BaSrSe2O6 [R-3], +0.5% uniaxial strain along [1-100] by r2SCAN meta-GGA → calculated energy gap 4.72 eV
tetragonal MgHfN$_2$ [I4$_1$/amd], ε = +3.6% along [100], all other strain components zero by revTPSS → calculated energy gap 0.72 eV
monoclinic Cs$_2$Zn$_2$AsP [C2/m] by evGW0@r2SCAN → calculated energy gap 1.10 eV
Al4GaNPAs3 [Cm] by HSE06 hybrid DFT → calculated energy gap 1.18 eV
monoclinic KRbI$_2$O$_6$ [Pm] by DFT (PBEsol) → calculated energy gap 2.18 eV
trigonal Bi$_4$As$_2$Se$_3$ [P$\bar{3}$m1] by r2SCAN meta-GGA → calculated energy gap 0.67 eV
SiO2 [C2] by PBE0 → calculated energy gap 8.33 eV [measured: SiO2 (α-quartz, P3121): band gap 8.9 eV]
tetragonal CsRbK$_4$Te$_2$H$_2$ [I4/mmm] by DFT (PBEsol) → calculated energy gap 2.33 eV
SnGe5Se5Te [P3m1], at 1.5 GPa by r2SCAN+SOC → calculated energy gap 0.32 eV
hexagonal Mg$_2$CoSn [P6$_3$/mmc], uniaxial strain ε = +2% along [11$\bar{2}$0] by HSE06 hybrid DFT → calculated energy gap 0.00 eV
cubic MgAuIn [F$\bar{4}$3m] by LDA+SOC → calculated energy gap 0.00 eV
tetragonal BaGaInS$_4$ [P4/nbm] by HSE06 hybrid DFT → calculated energy gap 3.46 eV
SrPtGe3 [I4mm], at 5 GPa by HSE06 hybrid DFT → calculated energy gap 0.00 eV [measured: SrPtGe3 (BaNiSn3 type, I4mm) at ambient pressure: band gap 0 eV (a metal, no gap)]
tetragonal Zn$_4$SeSPo$_2$ [I$\bar{4}$] by HSE06 hybrid DFT → calculated energy gap 1.24 eV
W3Al5 [Pmmm] by HSE06 hybrid DFT → calculated energy gap 0.00 eV
low-pressure Mg$_3$BN$_3$, uniaxial strain ε = +1.5% along [1$\bar{1}$00] by SCAN0 → calculated energy gap 3.29 eV
tetragonal Ba$_2$InO$_3$F [P4/nmm], (001) biaxial strain, ε = -1% by WC → calculated energy gap 2.27 eV [measured: unstrained Ba2InO3F (P4/nmm): band gap 4.28 eV (powder, diffuse reflectance)]
monoclinic InBiO$_4$ [P2/c], +3% (001) biaxial strain, out-of-plane dimension fixed by DFT (PBEsol) → calculated energy gap 0.00 eV
tetragonal HfTiNbGa [P4mm] by r2SCAN meta-GGA → calculated energy gap 0.00 eV
tetragonal Fe$_2$SiGe [P4/mmm] by sX-LDA → calculated energy gap 0.00 eV
rhombohedral AlBAs$_2$ [R3m] by HSE06 hybrid DFT → calculated energy gap 1.32 eV
MgAgAs-type TiPtGe, ε = +2% along [111], all other strain components zero by AM05 → calculated energy gap 0.81 eV
rhombohedral HgGa$_4$Sb$_4$S [R3m] by DFT-LDA → calculated energy gap 0.00 eV
AlB2-type CrB$_2$, sheared by +2.25% between the [1$\bar{1}$00] and [11$\bar{2}$0] axes by HISS → calculated energy gap 0.00 eV [measured: unstrained CrB2 (P6/mmm): band gap 0 eV (a metal, no gap)]
tetragonal TiRh$_4$ [I4/mmm], lattice fixed to that of CrRh$_4$ by HSE06 hybrid DFT → calculated energy gap 0.00 eV
triclinic Mg$_4$SnGe$_3$N$_8$ [P1] by DD-r2SCANH → calculated energy gap 4.21 eV
tetragonal Hf$_2$CuGe [P4/mmm] by HSE06 hybrid DFT → calculated energy gap 0.00 eV
alpha-PbO2-type SnO$_2$ [Pbcn], sheared by +1.8% between the [010] and [100] axes by r2SCAN meta-GGA → calculated energy gap 2.06 eV [measured: SnO2 (Pbcn): band gap 3.74 eV (film, optical transmission)]
cubic Mg$_3$ZnO$_4$ [Pm$\bar{3}$m], 5 GPa by DFT-LDA → calculated energy gap 2.69 eV
trigonal Ba$_2$CaBi$_2$ [P$\bar{3}$m1] by MN12-L → calculated energy gap 0.25 eV
monoclinic SnSiGe$_2$ [Pm], uniaxial strain ε = +1% along [010] by HSE06 hybrid DFT → calculated energy gap 0.00 eV
tetragonal BaPbO$_3$ [I4/mcm], (100) biaxial strain, ε = +1% by r2SCAN+rVV10 → calculated energy gap 0.17 eV